(11-20)-oriented MoTiC<sub>2</sub> surface (R-3m), 9.1 Å film
functional: r2SCAN meta-GGA
theoretical bandgap: 0.00 eV

In<sub>2</sub>Al<sub>2</sub>Sb<sub>3</sub>N (Cmm2)
functional: MACE-MPA-0 (machine-learned potential)
average volume per atom: 26.4 Å3/atom

AlNO<sub>4</sub> (I-4)
functional: PBE+D3
theoretical E<sub>g</sub>^dir: 6.312 eV

PtTiSi<sub>2</sub> (Pmn2<sub>1</sub>)
functional: MACE-MPA-0 (machine-learned potential)
average volume per atom: 14.3 Å3/atom

Sb2STe2 (R3m), Bi substituting for Te (6-fold site), 1 in 14
functional: PBE+D3(BJ)
theoretical largest gap near E<sub>F</sub>: 0.477 eV
theoretical HOMO-LUMO gap: 0.000 eV

(010)-oriented Pd<sub>2</sub>CoTi<sub>3</sub>Ge<sub>3</sub> surface (Amm2), 5.7 Å film
functional: WC
DOS within ~0.2 eV of E<sub>F</sub>: 0.935 states/eV per atom

TiO2 (Pnma), Nb substituting for Ti, 1 in 8
functional: r2SCAN meta-GGA
remark: doubtful: it includes the strain energy of another functional's geometry
substitution energy: 1.84 eV

CdS (I-4m2), neutral S self-interstitial (S<sub>i</sub>), under +2% of biaxial strain in the (001) plane, 32-atom cell
functional: DFT (PBE)
theoretical largest gap near E<sub>F</sub>: 0.640 eV
theoretical HOMO-LUMO gap: 0.640 eV
experiment: undoped CdS (hexagonal (greenockite)): band gap = 2.42 eV (direct)

monoclinic NbWTe₄ (Cm), atomically thin sheet, 2L
functional: DFT-LDA
WF: 5.21 eV

(010)-oriented GaAl<sub>5</sub>Sb<sub>6</sub> surface (Cm), 13.2 Å film
functional: PBE+D3(BJ)
remark: doubtful: it includes the strain energy of another functional's geometry
surface energy γ: 0.80 J/m^2

Au<sub>3</sub>Pd (I4/mmm), neutral missing Pd atom (v<sub>Pd</sub>), 32-atom cell
functional: r2SCAN meta-GGA
DOS within ~0.4 eV of E<sub>F</sub>: 0.302 states/eV per atom

MoZnBa<sub>2</sub>O<sub>6</sub> (Fm-3m)
functional: DFT (PBE)
formation energy per atom: -2.34 eV per atom

GaIn<sub>3</sub>P<sub>4</sub> (P-43m), neutral He in an interstitial position (He<sub>i</sub>), 32-atom cell
functional: DFT (PBEsol)
theoretical largest gap near E<sub>F</sub>: 0.810 eV
theoretical HOMO-LUMO gap: 0.810 eV
experiment: In0.75Ga0.25P (P63mc): band gap = 1.6 eV (nanostructure, 10 K, photoluminescence assigned to band-to-band emission)

Na2SeO4 (Fddd), (010) surface, 10.4 Å film
functional: r2SCAN meta-GGA
surface energy γ: 0.43 J/m^2

MoIn<sub>7</sub> (Im-3m)
functional: DFT (PBE)
remark: not the ground state
DOS within ~0.4 eV of E<sub>F</sub>: 0.586 states/eV per atom
spin polarization around the Fermi energy: -9.92 %
Hill shear modulus: 9.49 GPa
Hill-averaged Young's modulus: 26.69 GPa
elastic modulus C<sub>11</sub>: 51.30 GPa
elastic modulus C<sub>12</sub>: 45.89 GPa

GaIn<sub>5</sub>P<sub>3</sub>As<sub>3</sub> (P31m)
functional: DFT (PBE)
average volume per atom: 27.0 Å3/atom

LiBiO3 (R-3c)
functional: DFT (PBE)
average volume per atom: 12.4 Å3/atom

(001)-oriented B20 MnSi surface (P2<sub>1</sub>3), 9.0 Å film
functional: DFT-LDA
DOS within ~0.2 eV of E<sub>F</sub>: 0.733 states/eV per atom
spin polarization around the Fermi energy: -25.16 %
maximum local spin moment: 2.534 Bohr magnetons

Sn<sub>3</sub>Hf<sub>3</sub>O<sub>2</sub> (P-62m)
functional: DFT (PBEsol)
DOS within ~0.4 eV of E<sub>F</sub>: 0.553 states/eV per atom

C54 TiGe<sub>2</sub> (Fddd)
functional: r2SCAN meta-GGA
remark: doubtful: it includes the strain energy of another functional's geometry
formation energy per atom: -0.39 eV per atom

(110)-oriented VLiF<sub>4</sub> surface (I4<sub>1</sub>/a), 6.9 Å film
functional: DFT (PBEsol)
remark: doubtful: differences from other cells or methods may come from unequal k-meshes, smearings or other settings
maximum local spin moment: 1.501 Bohr magnetons

3C-AlN, Zn on the Al site (Zn<sub>Al</sub>), 6.25% Zn
functional: DFT (PBE)
lattice parameter a: 4.416 Å
mean distance between the dopant and its 4 nearest neighbours: 2.028 Å
relative variation of the volume per atom: 1.038 %

(0001)-oriented Ru surface, 4.2 Å film
functional: DFT (PBEsol)
DOS within ~0.2 eV of E<sub>F</sub>: 1.339 states/eV per atom

Sc4AlGaN6 (Cmmm)
functional: PET-OMat-S (machine-learned potential)
isotropic aggregate V<sub>S</sub>: 5.530 km/s
θ<sub>D</sub> from elastic constants: 821.2 K

(0001)-oriented Cu<sub>3</sub>InO<sub>2</sub> surface (R-3m), 9.8 Å film
functional: DFT (PBEsol)
surface energy γ: 0.30 J/m^2

(11-20)-oriented delafossite InCuO<sub>2</sub> surface (R-3m), 8.4 Å film
functional: PBE+D3
remark: doubtful: the gap is so narrow that the bands may be crossed or inverted
theoretical E<sub>g</sub>^dir: 0.068 eV

Ge<sub>3</sub>Si<sub>3</sub>N<sub>8</sub> (Pm), Bi on the Ge site (Bi<sub>Ge</sub>) (site 3 of 3), 1 in 6
functional: PET-OMat-S (machine-learned potential)
substitution energy: 5.47 eV

LuAlO3 (R3c)
functional: DFT (PBE)
average volume per atom: 10.4 Å3/atom

Al<sub>2</sub>PAs (R3m), neutral As-on-P antisite defect (As<sub>P</sub>), under +1.2% of biaxial strain in the (0001) plane ({111} on the underlying cubic axes), 52-atom cell
functional: PBEsol0
theoretical largest gap near E<sub>F</sub>: 2.934 eV

A-Gd<sub>2</sub>O<sub>3</sub>
functional: r2SCAN+rVV10
magnetization M: 2.80 μB/atom

SnHfO<sub>4</sub> (Cmmm), neutral Sn-on-Hf antisite defect (Sn<sub>Hf</sub>), under -0.75% of biaxial strain in the (001) plane ({001} on the underlying tetragonal axes), 24-atom cell
functional: DFT (PBEsol)
theoretical largest gap near E<sub>F</sub>: 2.234 eV
theoretical HOMO-LUMO gap: 2.234 eV

GaInAs<sub>2</sub> (P3m1), neutral missing As atom (v<sub>As</sub>) (site 6 of 6), 36-atom cell, from the pure elements
functional: DFT-LDA
remark: doubtful: it includes the strain energy of another functional's geometry
formation energy: 2.96 eV